Computed values

Q: What does DFT (PBEsol) give for HfZrNi4Si4 (Cmmm)?
A: The volume is 13 Å³/atom.

In experiments on ScPd3 (Pm-3m), the volume is 15.63 Å³/atom (diffraction).
Task: estimate the WC result for L12 ScPd3 (Pm-3m).
Answer: volume 15 Å³/atom

Task: estimate the DFT (PBEsol) result for AlBNAs (R3m) (ε_biax = -3% in the (0001) plane).
Answer: volume 12 Å³/atom

Q: What does DFT (PBEsol) give for TaTiMo (P3m1)?
A: The volume is 16 Å³/atom.

Measurements on ZnO (P63mc) find a volume of 11.90 Å³/atom (293 K, diffraction).
Task: estimate the r2SCAN meta-GGA result for B3 ZnO.
Answer: volume 12 Å³/atom

In experiments on Ti (P63/mmc), the volume is 17.66 Å³/atom (diffraction).
Q: What does r2SCAN meta-GGA give for α-Ti?
A: The volume is 17 Å³/atom.

Task: estimate the DFT (PBEsol) result for ZnHg3Se4 (P-43m).
Answer: volume 27 Å³/atom

Measurements on Sn (I4/mmm) find a volume of 29.51 Å³/atom (diffraction).
Task: estimate the DFT (PBE) result for bct Sn (I4/mmm).
Answer: volume 28 Å³/atom

When ZrO2 (P21/c) is measured, the volume is 11.70 Å³/atom (diffraction).
Q: What does PET-OMAD-S (machine-learned potential) give for monoclinic ZrO2 (P21/c)?
A: The volume is 12 Å³/atom.

Task: estimate the DFT-LDA result for ZnInGaSe₄ (I4̄).
Answer: volume 24 Å³/atom

Task: estimate the PET-OMAD-S (machine-learned potential) result for NaZnAs (P4/nmm).
Answer: volume 20 Å³/atom

Experiment gives Ga3Ni2 (P-3m1) a volume of 13.89 Å³/atom (diffraction).
Q: What does SevenNet-l3i5 (machine-learned potential) give for Ga₃Ni₂ (P3̄m1)?
A: The volume is 14 Å³/atom.